formula & symmetry & functional & result & lab value \\
\hline
TiMoS & P4/nmm & DFT-r2SCAN & V/N 16.5 Å^3/atom & - \\
La2CO2(001) surface & C2/m & r2SCAN+rVV10 & surface energy γ 0.98 J/m² & - \\
CsRbI & R3m & vdW-DF-cx & ΔEf -0.98 eV per atom & - \\
KBaScGe2O7 & Cc & DFT-r2SCAN & net magnetic moment μ 0.00 μ_B/atom & - \\
HKMG stack (NbN gate, 2.5 nm HfO2 HK, 0.4 nm SiO2 IL, contact plane containing 4 Pt, O plane containing 3 N) & - & VASP (PBE) & VGS(th) 0.921 V; log₁₀ Jg -11.6 A/cm²; channel charge Qch/q 0.000203 10¹²/cm²; Φm,eff 5.12 eV & - \\
ThCo & Cmcm & r2SCAN+rVV10 & V/N 20.1 Å^3/atom & volume = 21.16 Å³/atom (diffraction) \\
Si, doped with 10^18.5 cm⁻³ B, grown at 1200 °C & - & HSE (25% exact exchange in Si, 33% in Ge) & acceptor binding energy 0.0283 eV & - \\
Pd3Sb2Se2 & P-3m1 & DFT-r2SCAN & V/N 20.7 Å^3/atom & - \\